Calculated properties

Compound  Symmetry  System  Theory  Remark  Result  experimental value
Ta2NbCo9  P4/mmm  -  GGA-PBE  -  a-axis lattice constant 3.632 Å; unit-cell edge length c 10.90 Å; calculated density 11.38 g/cm3; average nearest-neighbour interatomic distance 2.567 Å; distance from niobium to the closest atom in its first coordination shell 2.566 Å; maximum first-shell bond length around niobium 2.568 Å  -
cubic LuH2  -  -  LDA  -  formation energy -0.85 eV per atom  formation enthalpy = -49.5 kcal/mol (from dissociation pressures)
NaSbSeTe  R3m  -  HSE06@PBE  -  computed smallest direct gap 1.719 eV  -
wüstite (FeO)  -  under biaxial strain of -0.5% in the (001) plane  GGA-PBEsol  -  electronic DOS in a window of about ±0.2 eV centered on the Fermi energy 0.656 states/eV per atom; Fermi-surface average of vF 3.144 10⁵ m/s; spin polarisation of the electronic states near the Fermi level -90.65 %; maximum atom-resolved spin moment 3.602 μB; energy relative to the unstrained structure 0.547 meV/atom; half-trace of the in-plane stress tensor (compression negative) -1.617 GPa  FeO (Fm-3m): ordered moment = 4.03 μB (for Fe, for the composition Fe₀.₉₉O, at 8 K, by neutron diffraction, on a powder)
Zn3O2S  Imm2  -  GGA-PBEsol  doubtful  direction-averaged hole mass mh (harmonic mean) 0.241 m₀  -
rhombohedral Sb  R-3m  P = 6 GPa  PET-OMAD-S (machine-learned potential)  -  cell volume per atom 26.6 Å³ per atom  Sb (R-3m) at ambient pressure: volume = 29.99 Å³/atom (78 K, diffraction)
Ti3NbN4  Pm-3m  -  SevenNet-l3i5 (machine-learned potential)  -  longitudinal sound velocity vl (polycrystalline) 8.742 km s⁻¹; transverse sound velocity vt of the polycrystalline aggregate 4.490 km s⁻¹; θD^el 694.7 K  -
Hf2Nb2CrN5  R3m  -  SevenNet-0 (machine-learned potential)  -  lowest optical phonon frequency at Γ (imaginary shown as negative) 55.56 cm^-1  -
Fe2CoPt  P-6m2  -  SevenNet-0 (machine-learned potential)  -  lowest optical phonon frequency at Γ (imaginary shown as negative) 59.49 cm^-1  -
zinc-blende GaSb  -  under biaxial strain of +2% in the (001) plane  GGA-PBEsol  -  calculated density 5.456 g/cm3; average nearest-neighbour interatomic distance 2.666 Å; distance from antimony to the closest atom in its first coordination shell 2.666 Å; maximum first-shell bond length around antimony 2.666 Å; strain perpendicular to the (001) plane -1.849 %  unstrained GaSb (sphalerite, F-43m): density = 5.619 g/cm³
RbAgCl2  P4/mmm  -  GGA-PBEsol  -  electron effective mass m* 0.32 m₀  -
K2AgF4  I4/mmm  -  r²SCAN  -  cell volume per atom 17.4 Å³ per atom  K2AgF4 (Cmce): volume = 17.95 Å³/atom (200 K, diffraction)
MnBiO4  Cmcm  -  LDA  -  electronic DOS in a window of about ±0.4 eV centered on the Fermi energy 0.461 states/eV per atom  -
SnSi5C4Ge2  Cm  under biaxial strain of +2.25% in the (010) plane  r²SCAN  -  maximum first-shell bond length around silicon 2.303 Å; strain perpendicular to the (010) plane -1.466 %  -
BAs  P63/mmc  +1% biaxial strain in the (0001) plane  rev-vdW-DF2  -  energy relative to the unstrained structure 4.768 meV/atom; half-trace of the in-plane stress tensor (compression negative) 4.132 GPa  -
Cs6CoZnCl10  I-42m  -0.8% uniaxial strain along [110]  GGA-PBEsol  -  strain averaged over the two transverse directions 0.197 %  -
HfZrN2  P4/nmm  under biaxial strain of +2% in the (001) plane  GGA-PBE  -  electronic DOS in a window of about ±0.2 eV centered on the Fermi energy 0.320 states/eV per atom; half-trace of the in-plane stress tensor (compression negative) 10.48 GPa  -
LaSb2FeO6  R3  -  HSE  -  magnetization M 0.50 μ_B/atom  -
Bi2Te3  -  2D sheet  revPBE  -  valence band maximum below the vacuum level 5.40 eV  -
WS2  -  2D sheet, isotropic in-plane strain of +1%  GFN1-xTB (tight binding)  -  lowest optical phonon frequency at Γ (imaginary shown as negative) 304.7 cm^-1  -
Mo2CoNiSi2  R-3m  under biaxial strain of +2% in the (0001) plane  r²SCAN  -  electronic DOS in a window of about ±0.2 eV centered on the Fermi energy 0.531 states/eV per atom  -
Ru3Ir  Pmm2  under biaxial strain of +4.5% in the (001) plane  GGA-PBEsol  -  computed Eg 0.00 eV  -
B4P2AsSb  Cm  -  MACE-MPA-0 (machine-learned potential)  -  θD^el 536.3 K  -
YRe2SiC  Cmcm  -  revPBE  -  electronic DOS in a window of about ±0.2 eV centered on the Fermi energy 0.434 states/eV per atom  -
NiAg3  Pm-3m  -  GGA-PBE  without LO-TO splitting  highest Γ-point phonon frequency 183 cm^-1  -
Ba2BiTaO6  P4/mmm  -  r²SCAN  -  a-axis lattice constant 4.290 Å; unit-cell edge length c 8.629 Å; calculated density 7.955 g/cm3; average nearest-neighbour interatomic distance 2.255 Å  -
Ce3SnO8  C2/m  -  r²SCAN  doubtful  electron effective mass m* 6.04 m₀  -
InAlSe3  C2/m  -  optB88-vdW  doubtful: the gap is so narrow that the bands may be crossed or inverted  computed Eg 0.10 eV  -
cubic PbHfO3  Pm-3m  starting symmetry: Pmmm  r²SCAN  doubtful: it includes the strain energy of another functional's geometry  formation energy -2.71 eV per atom  -
MnFePt6  P4/mmm  under biaxial strain of +0.8% in the (100) plane  GGA-PBEsol  -  electronic DOS in a window of about ±0.2 eV centered on the Fermi energy 0.846 states/eV per atom; spin polarisation of the electronic states near the Fermi level 0.11 %; maximum atom-resolved spin moment 3.750 μB; energy relative to the unstrained structure 1.785 meV/atom; half-trace of the in-plane stress tensor (compression negative) 2.466 GPa  -
Hf4CoIr3Sb4  P-43m  ε = +3% along [111], all other strain components zero  r²SCAN  -  direction-averaged hole mass mh (harmonic mean) 0.304 m₀; energy relative to the unstrained structure 14.49 meV/atom; uniaxial normal stress (compression negative) 7.473 GPa  -
GePbC2  P-6m2  -  r²SCAN+rVV10  without LO-TO splitting  highest Γ-point phonon frequency 788 cm^-1  -